First-principles data

Calculations on NaAsTe₂ (Cc, No. 9) with r²SCANh yield a cell volume per atom of 32.8 Å³/atom.
Calculations on CuAuI4 (P42/mcm) with r²SCAN+rVV10 yield a cell volume per atom of 37.8 Å³/atom.
With r²SCAN+rVV10, we obtain for CuScS₂ (P3m1, No. 156) a cell volume per atom of 17.9 Å³/atom. Experiment gives it a volume of 18.40 Å³/atom (diffraction).
Calculations on SrGaGeH (P3m1, No. 156) with r2SCAN meta-GGA yield a cell volume per atom of 19.2 Å³/atom.
With r2SCAN meta-GGA, we obtain for Ca2Fe(CN)6 (P-31m) a cell volume per atom of 15.6 Å³/atom.
Calculations on CuZnBS3 (C2221) with HSE06 hybrid DFT yield a cell volume per atom of 16.0 Å³/atom.
With r2SCAN meta-GGA, we obtain for WSi₂ (tungsten silicide) (P6₃/mmc, No. 194) (without spin polarization) a cell volume per atom of 13.0 Å³/atom. When WSi2 (I4/mmm) is measured, the volume is 13.48 Å³/atom (diffraction).
With r2SCAN meta-GGA, we obtain for GdRu2 (P63/mmc) a cell volume per atom of 17.9 Å³/atom.
Calculations on La2Ir5PbB2 (P4/mbm) with r2SCAN meta-GGA yield a cell volume per atom of 16.5 Å³/atom.
Calculations on NaLiFe2Se4 (I-4) with r²SCAN+rVV10 yield a cell volume per atom of 24.4 Å³/atom.
With r2SCAN meta-GGA, we obtain for RbZnP₃O₉ (R32, No. 155) a cell volume per atom of 16.0 Å³/atom.
Calculations on Ba₉Ni (P1, No. 1) with DFT (PBEsol) yield a cell volume per atom of 53.1 Å³/atom.
Calculations on CaNb₄Fe₈ (P6/mmm, No. 191) with r2SCAN meta-GGA yield a cell volume per atom of 14.8 Å³/atom.
Calculations on CaCo₃V₄O₁₂ (R3̄, No. 148) with r²SCAN+U yield a cell volume per atom of 9.9 Å³/atom.
With r2SCAN meta-GGA, we obtain for double perovskite Ba₂EuNbO₆ (I4/m, No. 87) a cell volume per atom of 15.4 Å³/atom.
Calculations on K₂CuBi (Cmcm, No. 63) with DFT (PBE) yield a cell volume per atom of 35.2 Å³/atom.
Calculations on Co₄Sb₂O₇ (R3m, No. 160) with r²SCAN+U yield a cell volume per atom of 15.0 Å³/atom.
With r2SCAN meta-GGA, we obtain for Fe₂CoRhN (P4/mmm, No. 123) a cell volume per atom of 11.1 Å³/atom.
With r2SCAN meta-GGA, we obtain for PdAsPO₆ (P312, No. 149) a cell volume per atom of 9.9 Å³/atom.
With r²SCAN+rVV10, we obtain for RbGeI₃ (rubidium germanium triiodide) (Pnma, No. 62) a cell volume per atom of 38.0 Å³/atom. In experiments on RbGeI3 (Pm-3m), the volume is 43.07 Å³/atom (diffraction).
Calculations on NbMn₂Sb₃ (P6₃/mcm, No. 193) with r2SCAN meta-GGA yield a cell volume per atom of 22.2 Å³/atom.
With r2SCAN meta-GGA, we obtain for ThPtGe (P63mc) a cell volume per atom of 21.9 Å³/atom.
With r²SCAN+rVV10, we obtain for AuMo₂S₄Br (Pmc2₁, No. 26) a cell volume per atom of 21.1 Å³/atom.
With r²SCAN+rVV10, we obtain for Sc3UZrS5 (R3m) a cell volume per atom of 18.3 Å³/atom.